[DFT-HSE06] K3NbSe4 (space group I-43m): calculated band gap = 2.6 eV
[HSE12] LaAuSO2 (space group P21): volume = 20 Å³/atom
[r2SCAN+D3(BJ)-ATM] H4 Lu2 S2 Sr1 (space group I4/mmm): directional harmonic mean hole mass ⟨1/mh*⟩⁻¹ = 0.519 m_0
[DFT-r2SCAN] TaV2 (space group I4/mmm), on the lattice of ZrV2 (remark: doubtful): electron-phonon resistivity at 300 K = 72 micro-ohm cm
[DD-r2SCANH] Cs3Bi2Br9 perovskite, biaxial ε∥ = +3%, (0001) plane: calculated minimum vertical band gap = 4.389 eV; vs measured: unstrained Cs3Bi2Br9 (trigonal layered perovskite derivative, P-3m1): optical gap 2.6 eV (powder, UV-vis diffuse reflectance)
[r2SCAN+rVV10] Sc-V-Zn compound Sc2VZn (space group P4/mmm), in the unit cell of Sc2NbZn: calculated band gap = 0.0 eV
[DFT-PBEsol] Br1 Ca1 N1 Sr1 (space group P6_3mc): formation energy = -1.5 eV/atom
[DFT-PBEsol] Al2 As1 In4 Sb5 (space group P3m1), biaxial ε∥ = -2%, (0001) plane: lowest zone-centre optic mode frequency (negative when imaginary) = 23.36 1/cm
[r2SCAN+D3(BJ)-ATM] CuAlGaO4 (copper aluminum gallium oxide) (space group Imma) (remark: doubtful: the cells may differ in a second way, such as a distortion that only some of them made, so their differences needn't come from the stated change): density of states within about 0.4 eV of the Fermi energy = 0.143 states/eV per atom
[DFT (LDA)] Al1 C4 Si1 Ti6 (space group P-6m2): calculated band gap = 0.0 eV
[MACE-MPA-0 (machine-learned potential)] Si5C3 (space group R3m), +1% uniaxial strain along [0001] (remark: without LO-TO splitting): ω_max(Γ) = 664 1/cm
[DFT-PBEsol] MgCdHgSe3 (magnesium cadmium mercury selenide) (space group P3m1): elastic stiffness constant C33 = 76.41 GPa, elastic stiffness constant C44 = 12.72 GPa, Poisson's ratio (Hill) = 0.366, speed of sound (longitudinal, polycrystalline) = 3.492 km/s, polycrystalline shear wave velocity = 1.605 km/s, elastic-constant Debye temperature TD = 177.8 K
[DFT-r2SCAN] Sc3InAl2N6 (scandium indium aluminum nitride) (space group P-3m1): directional harmonic mean hole mass ⟨1/mh*⟩⁻¹ = 0.650 m_0, G_VRH = 137.1 GPa, Hill-averaged Young's modulus = 341.5 GPa, elastic stiffness constant C11 = 434.9 GPa, elastic stiffness constant C12 = 139.0 GPa
[r2SCAN+SOC] RaSnCl6 (space group R-3) (remark: doubtful): directional harmonic mean hole mass ⟨1/mh*⟩⁻¹ = 2.092 m_0
[MACE-MPA-0 (machine-learned potential)] Ag1 B1 Hg2 Se4 (space group I-4), biaxial ε∥ = +0.8%, (001) plane: volume = 25 Å³/atom
[DFT-r2SCAN] C1 Ge3 (space group R3m), -2.25% axial strain along [11-20] at fixed cross-section (remark: doubtful): electron-phonon resistivity at 300 K = 59 micro-ohm cm
[DFT-HSE06] Ge1 Si3 (space group R3m): calculated band gap = 1.1 eV
[TM] Pt-Ir-Cu compound PtIrCu2 (space group Fm-3m): density of states within about 0.2 eV of the Fermi energy = 1.684 states/eV per atom, mean carrier speed at the Fermi energy = 2.413 10⁵ m/s
[DFT-HSE06] Sc-In-Sn-Al compound ScInSnAl (space group Pmmm): elastic-constant Debye temperature TD = 252.1 K
[DFT-HSE06] RuGe2 (ruthenium germanide) (space group I4/mcm): formation energy = -0.2 eV/atom
[DFT-HSE06] Sr-Ag-Mg compound Sr2AgMg (space group Amm2): volume = 36 Å³/atom
[DFT-PBEsol] S1 Se1 Te2 Zn4 (space group P-42m) (remark: doubtful): ε∞ (isotropic average) = 8.122, isotropic average of the lattice thermal conductivity tensor at 300 K = 10.71 W/m-K, basal-plane (⊥ c) lattice thermal conductivity at T = 300 K = 10.94 W/m-K, c-axis lattice thermal conductivity at 300 K = 10.25 W/m-K, isotropic average of the lattice thermal conductivity tensor at 300 K in the absence of isotopic disorder = 11.08 W/m-K, long-wavelength index of refraction (isotropic average) = 2.850
[r2SCAN+rVV10] HfMoTi2S8 (hafnium molybdenum titanium sulfide) (space group P3m1): calculated band gap = 0.0 eV
[vdW-DF-cx] SrZnGeS4 (space group I-4): volume = 23 Å³/atom